First-principles data

DFT (PBE) run on 3C-AlN (remark: without LO-TO splitting) finished: highest zone-center phonon frequency = 636 cm-1; vs observed: AlN (F-43m): highest zone-centre phonon = 646 cm⁻¹ (film, infrared spectroscopic ellipsometry)
DFT (PBEsol) run on Pb2SSe [P3m1] (remark: without LO-TO splitting) finished: highest zone-center phonon frequency = 155 cm-1